At the r2SCAN level, As3 Li2 Mg3 in I-4m2 shows a r2SCAN resistivity of a square wire of width 8 nm at room temperature of 106.1 μΩ cm.

At the r2SCAN level, H3 Na2 Pt1 in Immm shows an atomic volume of 12.6 Å³ per atom.

According to PBEsol, harmonic, Li2 Pt1 Sb1 in F-43m (element: Sb) has a 1D u_rms (Sb, 298 K, PBEsol) of 0.092 Å.

At the r²SCAN, of the electrons alone level, Pb1 S2 Sn1 in P2_1/m shows a refractive index anisotropy (Δn) of 0.266 and a refr. index of 3.475.

In experiments on SbSI (Pnma), the volume is 29.73 Å³/atom (diffraction). At the r²SCAN+rVV10 level, antimony sulphoiodide in P3m1 shows an atomic volume of 30.9 Å³ per atom.

According to PBEsol with the coupling to phonons, Y3ScS2 in P4mm has a γ of 11.36 mJ/(mol K²).

According to r2SCAN, Ge1 Hg4 La3 in I4/mcm has a calculated energy gap of 0.00 eV.

At the the Bethe-Salpeter equation (on r²SCAN's bands) level, ZrO2SCl4 in P-1 shows a Bethe-Salpeter binding energy Eb of the first singlet exciton of 1.644 eV, an energy spacing from the lowest singlet (S1) to the first bright excitonic state of 6 meV, a total oscillator strength density of the lowest-lying bright exciton of 0.15 per nm³, a lowest bright exciton oscillator strength for optimally polarised light of 0.5 per nm³ and a singlet–triplet energy gap ΔEST of 1085.6 meV.

At the r2SCAN level, CsHgP in Cmcm shows an optical dielectric constant calculated with r2SCAN of 5.88.

At the PBEsol level, N2 Ti1 Zr1 in P4/mmm shows a calculated energy gap of 0.00 eV.

According to r²SCAN+rVV10, Bi3 I1 O2 S2 in I4mm has an enthalpy of formation of -0.90 eV per atom.

At the r²SCAN+rVV10 level, Bi2 O4 Sr1 in R-3m shows an atomic volume of 19.1 Å³ per atom.